Simulation summary

Ta2RuPt [I4/mmm]
functional: PBEsol
remark: without LO-TO splitting
ω_max(Γ): 207 cm⁻¹

Nb6AlSi2C3 [Cmcm]
functional: MS0
remark: doubtful: the average over energy may be far from the value at the Fermi level itself, and can even change the other way
N(E) within ~0.4 eV of E_F: 0.370 states/eV per atom

CdSnZn2Te4 [I-4], Sb substituting for Cd, 1 in 4
functional: r²SCAN+rVV10
remark: doubtful: it includes the strain energy of another functional's geometry
substitutional energy: 2.19 eV

MgSnN₂ (magnesium tin nitride) [I4̄2d]
functional: HSE06
theoretical energy gap: 2.25 eV
lab value: MgSnN2 (alloy, Fm-3m): band gap 2.3 eV

RhKSe₂ [R3m], (112̄0) slab, film thickness 7.7 Å
functional: r2SCAN
surface energy per unit area: 0.68 J/m²

ordered Mg₀.₂Cd₀.₈Se, (010) thin film, roughly 9 Å in thickness, a {110} face of the cubic parent, outermost selenium substituted with sulfur
functional: HISS
EA: 3.85 eV

WZr₃C₄ [R3̄m], neutral tungsten vacancy, 32-atom cell, μ_i = μ_i(pure element)
functional: vdW-DF2
remark: doubtful: it includes the strain energy of another functional's geometry
energy of formation: 3.08 eV

PdNiRh₈Ti₆ [I4/mmm]
functional: OFR2
remark: doubtful: the average over energy may be far from the value at the Fermi level itself, and can even change the other way
N(E) within ~0.4 eV of E_F: 0.732 states/eV per atom

Mg3Pt2PdGa3 [P31m]
functional: r2SCAN
unit cell dimension a: 6.947 Å
cell parameter along the c axis: 3.601 Å

orthorhombic barium metasilicate, (001) slab, film thickness 6.2 Å
functional: r2SCAN
theoretical energy gap: 4.52 eV

Sn₂HfSiO₈ [I4̄m2], aluminum on the silicon site, 1/4 substitution
functional: r²SCAN-L
remark: doubtful: it includes the strain energy of another functional's geometry
substitutional energy: 2.01 eV

LaSi (lanthanum monosilicide) [P2₁/m]
functional: PBEsol
cell volume per atom: 24.7 Å3/atom
lab value: LaSi (Pnma): volume 25.16 Å³/atom (diffraction)